Computed values

1. SrCa5P3At3 in #8, at p = 4.5 GPa: optPBE-vdW atomic volume 28.8 Å3/atom
2. Hg4Se3S in Amm2, -4.5% uniaxial strain along [010]: DFT-PBEsol atomic volume 29.0 Å3/atom
3. NaCuF2 in #166: DFT-HSE06 atomic volume 15.0 Å3/atom
4. GeSi3 in Cc, +1.5% uniaxial strain along [100]: GFN1-xTB (tight binding) atomic volume 20.9 Å3/atom
5. ordered LiIn0.5Al0.5S2 in #82: MACE-MPA-0 (machine-learned potential) atomic volume 21.7 Å3/atom
6. Ba4As in Pm-3m: DFT (LDA) atomic volume 51.0 Å3/atom
7. Sn5PbS2Se4 in #12: DFT-PBEsol atomic volume 25.7 Å3/atom
8. Mg5ZnO6 in #115, at p = 1.5 GPa: DFT-PBEsol atomic volume 14.3 Å3/atom
9. LaLuV2O8 in #119: DFT-r2SCAN atomic volume 14.0 Å3/atom
10. A15 Nb3Pt in #223: PET-OMAD-S (machine-learned potential) atomic volume 16.9 Å3/atom; vs measured: volume = 16.96 Å³/atom (diffraction)
11. CuAlF6 in R-3: r²SCAN+D3(BJ)-ATM atomic volume 10.5 Å3/atom
12. Mg2Pd2Al in Immm: DFT-PBEsol atomic volume 17.2 Å3/atom
13. Sc2SbSe in #166: PET-OMat-S (machine-learned potential) atomic volume 23.0 Å3/atom
14. TiSi4TaC6 in #156: DFT-PBEsol atomic volume 11.4 Å3/atom
15. PbMgSe2 in #160: DFT (LDA) atomic volume 27.6 Å3/atom
16. MoV in Pm-3m: DFT (LDA) atomic volume 13.7 Å3/atom